Computed values

Pb7S5Se2 in C2/m, monoclinic (+3% equibiaxial strain in (001), other strain components zero) was studied in HSE06 hybrid DFT, where its computed band gap Eg equals 0.88 eV. Within HSE06 hybrid DFT, W3Co2Al3 in P-62m (on the lattice of Ti3Co2Al3) is found to have a computed band gap Eg of 0.00 eV. Within HSE06+D3(BJ), SO3 in P21/c, monoclinic (-2% strain applied along the [001] axis) is found to have a computed band gap Eg of 7.45 eV. Within evGW@r²SCAN, ZrTeFI in R3m, rhombohedral (55% unlike-species pairs, R3m ordering) is found to have a computed band gap Eg of 1.94 eV. NbPt2Se4Te2 in Cm, monoclinic (+0.5% strain applied along the [010] axis) was studied in r²SCAN+rVV10, where its computed band gap Eg equals 0.00 eV. Within GW (G0W0@r²SCAN), C10H6B2F4N4 in C2/m (at 2 GPa) is found to have a computed band gap Eg of 6.40 eV. Within r2SCAN meta-GGA, Ta4VB6 in Cmmm, orthorhombic is found to have a computed band gap Eg of 0.00 eV. Tl2GeClBr5 in I4mm, tetragonal was studied in CAM-B3LYP, where its computed band gap Eg equals 4.68 eV. WMnFeGa in P4222, tetragonal was studied in AM05, where its computed band gap Eg equals 0.00 eV. FeSb2O6 in P-31m, trigonal (33% unlike-species pairs, P-31m ordering) was studied in PBEsol+DMFT, where its computed band gap Eg equals 0.00 eV. Within HSE06 hybrid DFT, Ga4N3P in Cm is found to have a computed band gap Eg of 0.50 eV. Within MS-PBEl, CuPtO3 in R-3, rhombohedral is found to have a computed band gap Eg of 0.00 eV. ordered In0.75Ga0.25N in P3m1, trigonal was studied in HSE06 hybrid DFT, where its computed band gap Eg equals 0.96 eV. Sr3Fe2PbO9 in P-3m1, trigonal was studied in HSE06 hybrid DFT, where its computed band gap Eg equals 0.00 eV. Within HSE06 hybrid DFT, Ti3VB4 in Cm, monoclinic is found to have a computed band gap Eg of 0.00 eV. HfSiO4 in Cmmm, orthorhombic was studied in WC, where its computed band gap Eg equals 1.75 eV. As measured, HfSiO4 (amorphous) has a band gap of 6.0 eV. Within vdW-DF2, ordered In0.25Ga0.75Sb0.75As0.25 in R3m, rhombohedral (-1% strain applied along the [11-20] axis) is found to have a computed band gap Eg of 0.00 eV. Cd4SeTeS2 in Amm2 (+0.8% biaxial strain in the (100) plane) was studied in r2SCAN meta-GGA, where its computed band gap Eg equals 0.67 eV. CaAu2GeS2Se2 in C2, monoclinic (ε_biax = +2.4% in the (100) plane) was studied in TASK, where its computed band gap Eg equals 2.02 eV. wolframite-type MgWO4 in P2/c was studied in HSE06 hybrid DFT, where its computed band gap Eg equals 4.88 eV. In the lab, it shows a band gap of 4.06 eV (wolframite, monoclinic). Within TASK, Pb3CdSe2Te2 in R-3m, rhombohedral is found to have a computed band gap Eg of 1.27 eV. Al5N3O3 in Pmm2, orthorhombic was studied in evGW0@r²SCAN, where its computed band gap Eg equals 6.05 eV. Within RS-DDH, SrPb2Te2Se in Immm is found to have a computed band gap Eg of 1.50 eV. ordered Hf0.25Zr0.75S2 in P-4m2, tetragonal was studied in DFT (PBEsol), where its computed band gap Eg equals 0.75 eV.